DFT results

* NeHfCl3 (P63/mmc): DFT (r2SCAN) cell volume per atom 27.7 Å³/atom
* BaY2Te4 (Pnma): r²SCAN+rVV10 cell volume per atom 35.5 Å³/atom [observed: volume = 34.95 Å³/atom (diffraction)]
* NiNa2P (Cmcm): DFT (r2SCAN) cell volume per atom 18.9 Å³/atom
* CaKBO3 (C2/m): DFT (r2SCAN) cell volume per atom 13.4 Å³/atom
* LiAlS2 (lithium aluminum disulfide) (I-42d): DFT (r2SCAN) cell volume per atom 19.8 Å³/atom
* Cu3Dy2CsS5 (Cmcm): DFT (r2SCAN) cell volume per atom 21.1 Å³/atom [observed: volume = 21.55 Å³/atom (diffraction)]
* InHg (P-3m1): r²SCAN+rVV10 cell volume per atom 25.1 Å³/atom [observed: InHg (R-3m): volume = 24.12 Å³/atom (diffraction)]
* BeLi2O2 (Pbcn): DFT (r2SCAN) cell volume per atom 7.6 Å³/atom
* Pd3YbS4 (Pm-3n): DFT (r2SCAN) cell volume per atom 18.4 Å³/atom
* Cs2AgGaF6 (Fm-3m): DFT (r2SCAN) cell volume per atom 17.0 Å³/atom
* AuLuSe2 (Pnnm): DFT (PBE) cell volume per atom 25.0 Å³/atom
* CaGeN2 (Pna21): DFT (LDA) cell volume per atom 12.9 Å³/atom
* moncheite (platinum ditelluride): DFT (r2SCAN) cell volume per atom 26.1 Å³/atom [observed: volume = 24.43 Å³/atom (diffraction)]
* Ta2HSe4 (R3m): DFT (PBE) cell volume per atom 21.8 Å³/atom
* Bi2Mn2Mg (P-3m1): DFT (r2SCAN) cell volume per atom 26.0 Å³/atom
* Na3N6F (P-3m1): hybrid DFT (HSE06) cell volume per atom 14.0 Å³/atom
* BeCH4I2 (Ama2): r²SCAN+D3 cell volume per atom 19.1 Å³/atom
* KAs2O3I (R3m): r²SCAN+rVV10 cell volume per atom 21.6 Å³/atom
* Zn3BeTe4 (R3m): r²SCAN+rVV10 cell volume per atom 26.7 Å³/atom
* TcRe4 (R-3m): DFT (r2SCAN) cell volume per atom 14.6 Å³/atom
* CeNH (P4/nmm): DFT (r2SCAN) cell volume per atom 14.3 Å³/atom
* Ga2ZnSiP4 (Pmc21): r²SCAN+rVV10 cell volume per atom 19.4 Å³/atom
* Be2AuTa2 (Cmmm): DFT (r2SCAN) cell volume per atom 13.7 Å³/atom
* CsZnAlS3 (Amm2): DFT (PBEsol) cell volume per atom 24.1 Å³/atom